With r2SCAN meta-GGA, we obtain for LaFeO3 (space group Pnma) a density of states within about 0.4 eV of the Fermi energy of 0.340 states/eV per atom, a spin polarisation of the electronic states near the Fermi level of -40.79 % and a largest on-site spin moment of 3.638 Bohr magnetons. As measured, LaFeO3 (Pnma) has an ordered moment of 4.4 μB (for Fe, 110 K, neutron powder diffraction).
With LDA (VWN), we obtain for RuIr4Si5 (space group Cmmm) a density of states within about 0.2 eV of the Fermi energy of 0.343 states/eV per atom.